Computed values

NaLiCu2O4 (P-1), +1.5% biaxial strain in the (010) plane by MACE-MPA-0 (machine-learned potential) => volume per atom 11.3 Å^3/atom
trigonal CdHgZnTe3 (P3m1), -1.2% biaxial strain in the (0001) plane by PET-MAD-S 1.6 (machine-learned potential) => frequency of the lowest Γ-point optical mode (negative values denote imaginary frequencies) 24.36 cm-1
monoclinic Al3B5N8 (Cm) by PBEsol => theoretical direct band gap 3.132 eV
orthorhombic CuSbS2 (Pnma) by PBE+D3(BJ) => formation energy -0.33 eV/atom; vs observed: formation enthalpy = -119 kJ/mol (298 K, EMF)
rhombohedral Mo2PS2 (R-3m) by PBE => density of electronic states g(E) within roughly 0.2 eV on either side of the Fermi level 0.652 states/eV per atom
monoclinic Sc3AlO6 (Cm) by PBE (remark: doubtful: it includes the strain energy of another functional's geometry) => formation energy -3.28 eV/atom
orthorhombic In2Ga2AlN5 (C2221) by HSE06@PBE => theoretical energy band gap 1.65 eV
hexagonal Nb4MnS8 (P63/mmc) by r2SCAN (remark: not the ground state) => magnetic moment 0.27 Bohr magnetons per atom; vs observed: net moment = 0.323 μB/atom (at 2 K, by magnetometry, on a single crystal)
trigonal TaCrCN (P3m1), on the lattice of TaMoCN by PBE => theoretical energy band gap 0.00 eV
HfTiO4 (P-4m2) by r2SCAN0 => theoretical direct band gap 5.011 eV
monoclinic La2Lu2N3F3 (Pm), +1% biaxial strain in the (001) plane by r2SCAN (remark: doubtful) => direction-averaged hole mass mh (harmonic mean) 1.171 m0
CsCl-type RuAl, +2.4% uniaxial strain along [001], other dimensions held by LDA => density of electronic states g(E) within roughly 0.2 eV on either side of the Fermi level 0.826 states/eV per atom, avg. Fermi velocity vF 5.356 10⁵ m/s
GaB3N2As2 (Pmm2), at 4 GPa by LDA => theoretical direct band gap 0.844 eV
hexagonal BaSrMn2O6 (P-6m2), -1.2% uniaxial strain along [1-100] by MACE-MPA-0 (machine-learned potential) (remark: not the ground state) => volume per atom 13.7 Å^3/atom
In2B3Sb5 (Fmm2), at 0.5 GPa by rev-vdW-DF2 => volume per atom 23.9 Å^3/atom
tetragonal SrCaRu2O6 (I-42m) by PBEsol => magnetic moment 0.32 Bohr magnetons per atom
wurtzite AlAs (P63mc) by LDA (remark: without LO-TO splitting) => highest optical phonon frequency at Γ 364 cm-1; vs observed: AlAs (zinc blende, F-43m): highest zone-centre phonon = 363 cm⁻¹ (Raman)
hexagonal TiCoGe (P-62m), +1.5% biaxial strain in the (0001) plane by PBE => magnetic moment 0.13 Bohr magnetons per atom
MgCdZn2O4 (P3m1) by PBE+D3(BJ) => electron effective mass 0.17 m0
GaAl7As4Sb4 (Cm), +3% biaxial strain in the (100) plane, other dimensions held by HSE06@PBE => theoretical energy band gap 0.92 eV
Cs2AgBiBr6 double perovskite, -1.6% biaxial strain in the (001) plane by r2SCAN+rVV10 => theoretical energy band gap 1.41 eV; vs observed: unstrained Cs2AgBiBr6 (cubic double perovskite, Fm-3m): band gap = 2.12 eV (single crystal, 300 K, UV-visible absorption)
Sc4ZnPb (P-6m2) by SevenNet-0 (machine-learned potential) => elastic stiffness constant C11 63.56 GPa, elastic stiffness constant C12 81.54 GPa, elastic stiffness constant C13 40.61 GPa, elastic stiffness constant C33 97.26 GPa, elastic stiffness constant C44 8.44 GPa
tetragonal SnZnO2 (P4mm) by PBE+D3(BJ) => frequency of the lowest Γ-point optical mode (negative values denote imaginary frequencies) 144.5 cm-1, average high-frequency dielectric constant 6.177, direction-averaged n(0) 2.485
monoclinic Pt3TeSSe4 (Cm), at 2 GPa by r2SCAN+D3(BJ) => maximum distance from Se to its first-shell neighbors 2.534 angstrom, (V − V0)/V0 -4.927 %